Calculated properties

1. wurtzite MgSe [P63mc], (11-20) surface, 6.3 Å film: PW91 ionization energy 6.04 eV
2. Sn3SeTe2 [P-3m1], (10-10) surface, 7.6 Å film: DFT (PBEsol) average distance from each atom to its closest neighbor 2.875 angstrom, film thickness measured between the outermost atomic centers 7.113 angstrom, shortest interatomic distance 2.774 angstrom
3. SnSiO4 [Cmmm], (010) surface, 13.0 Å film: DFT (PBE) ionization energy 7.27 eV
4. (11-20)-oriented GaBN<sub>2</sub> surface [P3m1, no. 156], 4.3 Å thick film: DFT (r2SCAN) average distance from each atom to its closest neighbor 1.583 angstrom, film thickness measured between the outermost atomic centers 3.107 angstrom, shortest interatomic distance 1.423 angstrom
5. (11-20)-oriented ordered Ga<sub>0.5</sub>Al<sub>0.5</sub>N surface [P3m1, no. 156], 4.7 Å thick film: PBE+D4 conduction band minimum below the vacuum level 3.79 eV
6. ordered Sn<sub>0.5</sub>Ge<sub>0.25</sub>Si<sub>0.25</sub>O<sub>2</sub> [P2/m, no. 10], neutral V<sub>Sn</sub> center, 48-atom supercell: DFT (r2SCAN) (remark: doubtful) total spin moment per cell 3.995 Bohr magnetons
7. Sc6GaB2Al3N12 [P31m]: DFT (PBEsol) (remark: doubtful) harmonic average of the effective mass of holes over crystal directions 3.173 m_e
8. (010)-oriented AuAlAsBr surface [Cc, no. 9], 13.7 Å thick film: DFT (PBEsol) theoretical E<sub>gap</sub> 1.78 eV
9. ordered Sb<sub>2</sub>Se<sub>0.75</sub>S<sub>2.25</sub> [Pm, no. 6]: PBE+D3(BJ) theoretical E<sub>gap</sub> 0.99 eV
10. (111)-oriented fluorite-type AuIn<sub>2</sub> surface, 11.3 Å thick film: DFT (PBEsol) work function φ 4.11 eV
11. Heusler Co<sub>2</sub>FeGe [Fm-3m, no. 225]: DFT-LDA average Fermi velocity 2.097 10⁵ m/s, largest atomic spin magnetic moment 2.717 Bohr magnetons
12. RuNi<sub>2</sub>Al<sub>3</sub> [Cmmm, no. 65]: PET-OMat-S (machine-learned potential) formation energy -0.68 eV/atom
13. CoCu<sub>3</sub>Sn<sub>4</sub> [P-3m1, no. 164]: SevenNet-l3i5 (machine-learned potential) formation energy -0.02 eV/atom
14. monoclinic GaAlO3 [C2/m], (001) surface, 16.7 Å film: DFT (PBE) ionization energy 6.63 eV
15. (11-20)-oriented ZnSiN<sub>2</sub> surface [R3m, no. 160], 7.7 Å thick film: HSE06@PBE ionization energy 6.49 eV
16. CoTe2, (010) film, about 9 Å thick, with Se for the outermost Te: DFT (PBE) DOS within ~0.2 eV of E<sub>F</sub> 0.816 states/eV per atom
17. ordered AuBr<sub>0.5</sub>Cl<sub>0.5</sub> [I4<sub>1</sub>md, no. 109]: DFT (r2SCAN) electron effective mass 0.38 m_e
18. (001)-oriented rocksalt PbSe surface, 15.3 Å thick film: DFT-LDA (remark: doubtful: it includes the strain energy of another functional's geometry) surface energy σ 0.33 J/m^2
19. ordered Cd<sub>0.2</sub>Zn<sub>0.8</sub>Se [Cm, no. 8], P<sub>Se</sub> center (site 5 of 5), 1 in every 15 substituted: DFT (r2SCAN) unit-cell parameter a 6.997 angstrom, lattice parameter b 4.042 angstrom, unit-cell parameter c 16.89 angstrom, mean dopant–neighbour distance over the 4 closest atoms 2.434 angstrom, volumetric strain based on volume per atom -0.990 %
20. ordered Ta<sub>0.8</sub>Nb<sub>0.2</sub>C, thin film exposing the (100) face, roughly 9 Å in thickness, corresponding to a {211} face of the cubic parent: DFT (PBEsol) DOS within ~0.2 eV of E<sub>F</sub> 0.287 states/eV per atom
21. 2H-WTe2 [P63/mmc]: MS2 harmonic average of the effective mass of holes over crystal directions 0.458 m_e
22. CuPt-ordered InGaAs2 [R3m], (11-20) surface, 6.3 Å film: DFT (r2SCAN) ionization energy 5.20 eV
23. BaAg<sub>2</sub>SnS<sub>4</sub> [I222, no. 23]: DFT (PBE) theoretical E<sub>gap</sub> 0.47 eV; vs experimental value: band gap = 1.77 eV (powder, UV-Vis-NIR diffuse reflectance)
24. ZrS2 [P21/c], (001) surface, 12.4 Å film: HSE06@PBE conduction band minimum below the vacuum level 3.91 eV